Heusler Mn2VGa [Fm-3m], on the r2SCAN structure
functional: RPA
remark: from α-Mn
formation energy per atom: -0.2 eV per atom

FeB-type YPt
functional: PET-OMATPES (a learned potential that was trained on r²SCAN), at its own relaxed structure and not DFT's
formation energy per atom: -1.4 eV per atom
experiment: formation enthalpy -208 kJ/mol (powder, direct synthesis calorimetry at 1473 K)

B2 TiOs [Pm-3m]
functional: r²SCAN+rVV10
formation energy per atom: -0.8 eV per atom

sillenite Bi₁₂GeO₂₀
functional: r²SCAN0
formation energy per atom: -1.3 eV per atom

rocksalt LiH
functional: r²SCAN+D4
formation energy per atom: -0.5 eV per atom
experiment: formation enthalpy -90.54 kJ/mol (298.15 K)

Cr2O3 [R-3c]
functional: PBE0
formation energy per atom: -2.4 eV per atom
experiment: formation enthalpy -1141 kJ/mol (trigonal)

P₂Se₅ [P2₁/c, no. 14]
functional: revPBE
remark: it relaxed far from the starting structure
formation energy per atom: 0.0 eV per atom

C15 HfZn₂
functional: LAK
formation energy per atom: -0.3 eV per atom